Calculated properties

Compound & Symmetry & Case & Theory & Remark & Result & measured \\
\hline
RuIn$_3$ intermetallic & - & (100) film, about 10 Å thick, with Tl for the outermost In & DFT-PBEsol & - & work function 4.0 eV & - \\
Co$_2$Pd$_2$Ni$_3$ intermetallic & Imm2 & (100)-oriented surface, 5.1 Å film & DFT (r2SCAN) & - & work function 4.3 eV & - \\
IrCo$_4$Ni$_3$ intermetallic & P3m1 & (11$\bar{2}$0)-oriented surface, 3.8 Å film & PBEsol+DMFT & - & largest lasting moment of a d shell in the paramagnet 1.633 μB; largest instantaneous moment of a d shell 1.889 μB; mass enhancement of the quasiparticles 3.830 & - \\
Li$_2$HPS$_4$ & P1 & - & SG4 & - & volume 18 Å³/atom & - \\
Co4NiAl3 & Cmmm & - & DFT-PBEsol & - & density 7.082 g/cm³; mean distance to the nearest neighbour 2.409 Å; lattice constant a 5.614 Å; lattice constant b 7.923 Å; lattice constant c 3.958 Å; mean distance from Co to its 8 nearest neighbours 2.427 Å & - \\
magnesium cadmium zinc selenide (MgCdZnSe$_3$) & Imm2 & - & DFT (r2SCAN) & - & mean electron effective mass 0.15 m_e & - \\
yttrium iron silicide (YFeSi) & P4/nmm & - & r²SCAN+rVV10 & - & density of states within about 0.4 eV of the Fermi level 0.776 states/eV per atom & - \\
monoclinic TaBiBa$_{2}$O$_{6}$ & - & substitutional aluminum impurity at the bismuth site, substituted fraction x = 1/4 & hybrid DFT (HSE06) & - & computed widest gap near the Fermi level 4.026 eV; computed gap between filled and empty levels 4.026 eV & TaBiBa2O6 (R-3): band gap = 3.2 eV (film, 40 nm, optical absorption) \\
scandium silicide (Sc$_2$Si$_3$) & Fdd2 & Zr$_{Sc}$, 1 in 12 & DFT-PBEsol & - & substitution energy -0.2 eV & - \\
W4STe7 & Cm & neutral S interstitial, 24-atom cell, from the pure elements & rev-vdW-DF2 & doubtful: it includes the strain energy of another functional's geometry & formation energy 1.3 eV & - \\
Fe5Pd7 & C2/m & (100) surface, 19.8 Å film & DFT (r2SCAN) & - & work function 4.3 eV & - \\
tantalum niobium nickel silicide (TaNbNiSi$_2$) & Cm & - & DFT-PBEsol & - & density of states within about 0.4 eV of the Fermi level 0.319 states/eV per atom; shear modulus (Hill average) 136.7 GPa; Young's modulus (Hill average) 340.6 GPa; energy of mixing from Nb2NiSi2 and Ta2NiSi2 in the Immm structure -1.849 meV/atom; Poisson's ratio (Hill average) 0.246; longitudinal speed of sound in a polycrystal 6.608 km/s & - \\
magnesium zinc selenide (MgZnSe$_2$) & Pna2$_1$ & (010)-oriented surface, 8.2 Å film & DFT-PBEsol & - & electron affinity 3.6 eV & - \\
ZnHgSTe & P2 & As$_{Te}$ (next to 1 Hg and 3 Zn), 1 in 6 & HSE06+D3(BJ) & - & computed widest gap near the Fermi level 1.112 eV; computed gap between filled and empty levels 0.000 eV & - \\
ReW$_2$Mo$_2$S$_9$Te & Cm & - & r²SCAN+D3(BJ) & - & volume 19 Å³/atom & - \\
scandium palladium phosphide (ScPd$_7$P$_2$) & I4/mmm & neutral Va$_{Pd}$ (4-fold site), 30-atom cell, from the pure elements & MACE-MPA-0 (machine-learned potential) & - & formation energy 1.0 eV & - \\
Ba2ScO4 & I4/mmm & (001) surface, 19.8 Å film & AM05 & - & density of states within about 0.2 eV of the Fermi level 1.203 states/eV per atom & - \\
Ru$_2$YGeP & I4mm & neutral Va$_{Y}$, 25-atom cell & HSE12 & - & density of states within about 0.4 eV of the Fermi level 0.289 states/eV per atom & - \\
Yb$_4$Ni$_8$Sn$_3$Pb intermetallic & P4/mmm & - & DFT (r2SCAN) & doubtful: the average over energy may be far from the value at the Fermi level itself, and can even change the other way & density of states within about 0.4 eV of the Fermi level 3.636 states/eV per atom & - \\
Y2Sc2AlN5 & C2/m & (100) surface, 18.8 Å film & DFT-PBEsol & - & ionization energy 2.9 eV & - \\
Al5As3Sb2 & Cm & Sn substituting for Sb, 1 in 6 & r²SCAN50 & doubtful: a missing or small moment may come from starting with too little spin, or none & computed widest gap near the Fermi level 1.095 eV; net spin moment of the cell 0.000 μB; largest spin moment on one atom 0.000 μB & - \\
tantalum titanium silicide (TaTi$_2$Si$_3$) & P2/m & - & PET-OMAD-S (machine-learned potential) & - & lowest optical phonon at the zone centre (negative if imaginary) 43.30 cm⁻¹ & - \\
tantalum niobium silicide (TaNb$_2$Si$_2$) & P4/mbm & - & WC & doubtful: it includes the strain energy of another functional's geometry & energy of mixing from Nb3Si2 and Ta3Si2 in the P4/mbm structure -20.93 meV/atom & - \\
Hf$_5$Zn intermetallic & P4/mmm & - & r²SCAN+D3(BJ) & - & volume 21 Å³/atom & - \\